DFT results

Task: estimate the hybrid DFT (HSE06) result for a substitutional nitrogen impurity at the oxygen site (3-fold site) in M-EuTaO₄ (1 in 16).
Answer: energy of substitution 5.45 eV

Q: What does DFT-PBEsol give for a (100) slab of Ru-Pt-Pd compound RuPt₄Pd₃ (space group I4/mmm) (3.9 Å film)?
A: The density of states within about 0.2 eV of the Fermi energy is 1.701 states/eV per atom.

Task: estimate the PBE0 result for CsRbHgTe (cesium rubidium mercury telluride) (space group F4̄3m).
Answer: calculated max. energy gap near E_F 3.060 eV and calculated electronic gap between occupied and empty levels 3.060 eV

Q: What does DFT-PBEsol give for Cu2Co8Ni (space group C2/m)?
A: The net magnetization is 1.22 μB/atom.

Task: estimate the DFT (r2SCAN) result for the (11-20) surface of CrN2 (space group P-6m2) (6.7 Å film) (remark: doubtful).
Answer: net magnetization 0.27 μB/atom

Task: estimate the DFT (LDA) result for the (100) surface of WRuNi2 (space group I-4m2) (7.4 Å film).
Answer: density of states within about 0.2 eV of the Fermi energy 1.124 states/eV per atom

Q: What does DFT (r2SCAN) give for the Ag-Pd compound Ag₅Pd₃ (space group C2/m)?
A: The average volume per atom is 16.3 Å³ per atom.

Q: What does HISS give for a neutral calcium vacancy (site 2 of 3) in Ca-In compound Ca₅In (space group P4/mmm) (24-atom cell)?
A: The density of states within about 0.4 eV of the Fermi energy is 0.691 states/eV per atom.

Q: What does DFT (LDA) give for neutral antimony on the gallium site (site 4 of 5) in ordered GaP₀.₈Sb₀.₂ (space group Cm) (30-atom cell, from the pure elements) (remark: doubtful: it includes the strain energy of another functional's geometry)?
A: The E_form is 2.43 eV.

Task: estimate the SCAN+rVV10 result for ordered Si₀.₅Sn₀.₅ (space group I2₁3).
Answer: density of states within about 0.2 eV of the Fermi energy 0.347 states/eV per atom

Q: What does MVS give for the Nb-W-Mo compound NbWMo₄ (space group Cmm2)?
A: The density of states within about 0.2 eV of the Fermi energy is 0.473 states/eV per atom.

Q: What does hybrid DFT (HSE06) give for a neutral Hf-on-Sb antisite (next to 3 Hf and 3 Zr) in HfZr3Sb2P2 (space group P3m1) (32-atom cell, from the pure elements) (remark: doubtful: it includes the strain energy of another functional's geometry)?
A: The E_form is 5.19 eV.

Q: What does DFT (LDA) give for A15 Nb₃Sn?
A: The formation enthalpy is -0.22 eV per atom.
When NbSn0.3333 (alloy, Pm-3n) is measured, the formation enthalpy is -21.59 kJ/mol (298 K, Knudsen effusion mass spectrometry at high temperature).

Q: What does HISS+SOC give for a (001) slab of Sr₂VN₃ (strontium vanadium nitride) (space group C2/c) (6.1 Å film)?
A: The calculated E_gap is 3.09 eV.

Task: estimate the DFT-PBEsol result for a substitutional carbon impurity at the boron site in AlB2-type MgB₂ (space group P6/mmm) (1 in 48).
Answer: energy of substitution 0.09 eV

Q: What does r²SCAN+SOC give for a neutral Al vacancy in InAlBSb3 (space group Imm2) (30-atom cell, from the pure elements) (remark: doubtful: it includes the strain energy of another functional's geometry)?
A: The E_form is 1.64 eV.

Q: What does HSE06+D3 give for SiSbTe3 (space group R-3)?
A: The calculated E_gap is 1.00 eV.
Measurements on it find a band gap of 0.6 eV (powder, optical absorption edge).

Task: estimate the DFT (r2SCAN) result for CsMgKTe₂ (cesium magnesium potassium telluride) (space group C2/m).
Answer: average electron effective mass 0.28 m_0

Q: What does rVV10 give for the (110) surface of TaIrZn2 (space group F-43m) (8.7 Å film)?
A: The work function φ is 4.80 eV.

Task: estimate the DFT-PBEsol result for the (110) surface of ScZrRuCo (space group F-43m) (8.9 Å film).
Answer: density of states within about 0.2 eV of the Fermi energy 0.844 states/eV per atom

Task: estimate the r²SCAN+SOC result for neutral titanium on the lanthanum site in BaLaTi₂O₅ (barium lanthanum titanium oxide) (space group P4/mmm) (36-atom cell).
Answer: density of states within about 0.4 eV of the Fermi energy 0.393 states/eV per atom

Task: estimate the DFT (LDA) result for Al substituting for Zn (14-fold site) in Cu4Zn8Sn (space group C2/m) (1 in 16) (remark: doubtful: it includes the strain energy of another functional's geometry).
Answer: energy of substitution -0.15 eV

Q: What does DFT (LDA) give for a (001) slab of SrCa₂Te₃ (strontium calcium telluride) (space group Immm) (20.4 Å film)?
A: The electron affinity χ is 3.53 eV.

Task: estimate the DFT (r2SCAN) result for CuGa₂AsTe₂(100) (space group I4̄m2) (6.2 Å film).
Answer: work function φ 4.70 eV

Task: estimate the DFT (r2SCAN) result for a substitutional cadmium impurity at the gallium site (next to 4 Sb) in Ga₇P₂As₂Sb₃ (space group P1) (1 in 14).
Answer: energy of substitution 0.86 eV

Task: estimate the HSE06+D3(BJ) result for a sheet of Pt3TeS2Se3 (space group Cm) (3 layers).
Answer: calculated E_gap 0.70 eV

Task: estimate the DFT (r2SCAN) result for a substitutional zinc impurity at the platinum site in Pt-Ni-Cu compound PtNi₂Cu₅ (space group Pbam) (1 in 4).
Answer: energy of substitution -0.14 eV

Q: What does hybrid DFT (HSE06) give for Pb substituting for Ga in CdGaNO (space group Pca21) (1 in 8)?
A: The energy of substitution is 3.85 eV.

Q: What does PBEsol+DMFT give for Ir substituting for Al in B2 CoAl (space group Pm-3m) (1 in 16)?
A: The maximum long-time d-shell magnetic moment in the paramagnetic phase is 0.255 μ_B and the maximum instantaneous local moment of a d shell is 1.357 μ_B.

Q: What does PET-OMat-S (machine-learned potential) give for the Mn-Pt-Ni compound MnPt₅Ni₆ (space group Cmmm)?
A: The G_H is 83.07 GPa, the E_VRH is 213.0 GPa, the Poisson's ratio (Hill) is 0.282, the polycrystalline longitudinal sound velocity is 4.327 km s⁻¹, the polycrystalline transverse sound velocity is 2.384 km s⁻¹ and the θ_D from elastic constants is 335.6 K.

Q: What does hybrid DFT (HSE06) give for a (10-10) film of Ca-Sn compound CaSn₂ (about 12 Å thick, with Ge for the outermost Sn) (remark: doubtful: this k-mesh is coarse for a metal)?
A: The work function φ is 4.39 eV.

Task: estimate the hybrid DFT (HSE06) result for ordered ZnS₀.₂₅Se₀.₅Te₀.₂₅ (space group Amm2).
Answer: a-axis length 4.065 Å, b 8.134 Å and cell length c 11.49 Å